First-principles data

crystal; symmetry; case; method; cell volume per atom [A^3/atom]; measured
cesium thallium bismuth fluoride (Cs₂TlBiF₆); Fm3̄m, #225; -; SevenNet-l3i5 (machine-learned potential); 24.7; volume 23.01 Å³/atom (diffraction)
manganese germanide (Mn₃Ge); P6₃/mmc, #194; -; PET-OMat-S (machine-learned potential); 11.7; -
cubic ZrBaO₃; Pm3̄m, #221; at p = 9 GPa; rigid-ion Morse (force field); 14.1; ZrBaO3 (Pm-3m) at ambient pressure: volume 14.73 Å³/atom (diffraction)
zirconium titanium niobium nitride (Zr₂TiNbN₄); Pmmm, #47; -; DFT-PBEsol; 10.9; -
intermetallic LaBi₂; Cmce, #64; -; DFT-PBEsol; 31.8; -
MoWSiN; Pmm2, #25; -; DFT-PBEsol; 12.6; -
In3Al2As5; R3m; +1% biaxial strain in the (0001) plane; DFT-r2SCAN; 26.5; -
sphalerite ZnTe; -; -; DFT-PBE; 29.5; volume 28.08 Å³/atom (diffraction)